Calculations on IrTeCl [P3m1, no. 156] with PET-MAD-S 1.6+D3(BJ) (machine-learned potential) (remark: without LO-TO splitting) yield a highest Γ-point phonon frequency of 236 1/cm. With PET-MAD-S 1.6+D3(BJ) (machine-learned potential), we obtain for InGaSe2 [P3m1, no. 156] (remark: without LO-TO splitting) a highest Γ-point phonon frequency of 268 1/cm. With DFT (r2SCAN), we obtain for MoPt2Cu [P4/mmm] (remark: without LO-TO splitting) a highest Γ-point phonon frequency of 237 1/cm. Calculations on K2HgSnSe4 [I-42m, no. 121] with DFT (PBEsol) (remark: without LO-TO splitting) yield a highest Γ-point phonon frequency of 232 1/cm. Calculations on KTlSeS [Ima2, no. 46] (ε_[010] = +1.5%, uniaxial) with DFT (PBEsol) (remark: without LO-TO splitting) yield a highest Γ-point phonon frequency of 268 1/cm. Calculations on Al2GeSe [I-42d] with DFT (PBEsol) (remark: without LO-TO splitting) yield a highest Γ-point phonon frequency of 386 1/cm. With PET-OMAD-S (machine-learned potential), we obtain for HgMg3S4 [P-4m2, no. 115] (remark: without LO-TO splitting) a highest Γ-point phonon frequency of 377 1/cm. Calculations on Al4Te4BrClI2 [P1, no. 1] with r2SCAN+D3(BJ) (remark: without LO-TO splitting) yield a highest Γ-point phonon frequency of 517 1/cm. With DFT (PBEsol), we obtain for CsRb2YI6 [R3] (remark: without LO-TO splitting) a highest Γ-point phonon frequency of 157 1/cm. With PET-OMAD-S (machine-learned potential), we obtain for Ba2AuP [R-3m, no. 166] (remark: without LO-TO splitting) a highest Γ-point phonon frequency of 196 1/cm. With MACE-MPA-0 (machine-learned potential), we obtain for Y3CuNi2 [P4/mmm] (remark: without LO-TO splitting) a highest Γ-point phonon frequency of 148 1/cm. Calculations on galena (PbS) [Fm-3m, no. 225] (uniaxial strain ∥ [110]: +1%, transverse dimensions constant) with DFT (r2SCAN) (remark: without LO-TO splitting) yield a highest Γ-point phonon frequency of 38 1/cm. Measurements on unstrained PbS (Fm-3m) find a highest zone-centre phonon of 65.04 cm⁻¹ (300 K, zone-centre TO phonon). With DFT (r2SCAN), we obtain for NbIr2 [I4/mmm] (remark: without LO-TO splitting) a highest Γ-point phonon frequency of 179 1/cm. Calculations on Ca6SnO8 [Fm-3m, no. 225] (3 GPa) with DFT (PBEsol) (remark: without LO-TO splitting) yield a highest Γ-point phonon frequency of 529 1/cm. With DFT (PBEsol), we obtain for α-AlAsO4 ((0001) in-plane biaxial strain of +1.5%) (remark: without LO-TO splitting) a highest Γ-point phonon frequency of 991 1/cm. Calculations on LuTaP2 [P63/mmc, no. 194] with SevenNet-0 (machine-learned potential) (remark: without LO-TO splitting) yield a highest Γ-point phonon frequency of 301 1/cm. With DFT (PBEsol), we obtain for GaAl5P6 [P-4m2] (at 1 GPa) (remark: without LO-TO splitting) a highest Γ-point phonon frequency of 484 1/cm. With rVV10, we obtain for Hf2ZrTiS4Se4 [C2/m] (remark: without LO-TO splitting) a highest Γ-point phonon frequency of 303 1/cm. Calculations on NiSi2 [Fm-3m] (-1% biaxial strain in the (001) plane) with GFN1-xTB (tight binding) (remark: without LO-TO splitting) yield a highest Γ-point phonon frequency of 198 1/cm. Calculations on Hf3GeO8 [P-43m, no. 215] with DFT (r2SCAN) (remark: without LO-TO splitting) yield a highest Γ-point phonon frequency of 763 1/cm. With DFT (r2SCAN), we obtain for Li2BaSiS4 [I-42m, no. 121] (remark: without LO-TO splitting) a highest Γ-point phonon frequency of 510 1/cm. With DFT (r2SCAN), we obtain for ZrSi2O6 [P-31m, no. 162] (remark: without LO-TO splitting) a highest Γ-point phonon frequency of 834 1/cm. With DFT (r2SCAN), we obtain for Zn2HgSe2Te [Cm, no. 8] (sheared by +1.5% between the [100] and [010] axes) (remark: without LO-TO splitting) a highest Γ-point phonon frequency of 211 1/cm. With MACE-MPA-0 (machine-learned potential), we obtain for ZrVRu2 [P4/mmm, no. 123] (remark: without LO-TO splitting) a highest Γ-point phonon frequency of 224 1/cm.